B2 ScAl, -1.5% (001) biaxial strain / r²SCAN / theoretical band gap E_g 0.00 eV
La₃Ti₂N₃O₄ (space group I-4m2, tetragonal) / PBE0 / theoretical band gap E_g 2.98 eV
ScIn₂N₃ (space group Cmc2₁, orthorhombic), +0.5% uniaxial strain parallel to [001] / HSE06 / theoretical band gap E_g 2.54 eV
Fe₂CoPd (space group P2/m, monoclinic) / LDA / theoretical band gap E_g 0.00 eV
AgInS₂ (space group P3m1, trigonal) / PBE+D3(BJ) / theoretical band gap E_g 0.00 eV [measured: AgInS2 (phase not stated): band gap 1.9 eV (300 K, thermal gap)]
ordered KTa₀.₅Nb₀.₅O₃ (space group R3m, rhombohedral), -4.5% (11-20) biaxial strain / PBE0@PBE / theoretical band gap E_g 4.66 eV [measured: unstrained KTa0.5Nb0.5O3 (alloy): band gap 3.6 eV]
RbAg₃BrICl₂ (space group P4/mmm, tetragonal) / PBEsol / theoretical band gap E_g 0.40 eV
ordered In₀.₅Ga₀.₅P₀.₇₅As₀.₂₅ (space group R3m, rhombohedral), -1.5% uniaxial strain parallel to [0001] / optB88-vdW / theoretical band gap E_g 0.32 eV
Mo2S3Se (space group P3m1), -3% uniaxial strain along [0001] / GW (G₀W₀@PBE) (remark: doubtful) / theoretical band gap E_g 0.86 eV [measured: Mo2S3Se (alloy, P63/mmc): optical gap 1.79 eV (1 layer, photoluminescence)]
SnCO₄ (space group C2/m, monoclinic) / HSE06@PBE / theoretical band gap E_g 3.23 eV
A15 Nb₃Ge, +2% (110) biaxial strain / TPSS / theoretical band gap E_g 0.00 eV [measured: unstrained Nb3Ge (A15, Pm-3n): band gap 0 eV (a metal, no gap)]
AlAg (space group C2/m, monoclinic), -1% (100) biaxial strain / PBEsol / theoretical band gap E_g 0.00 eV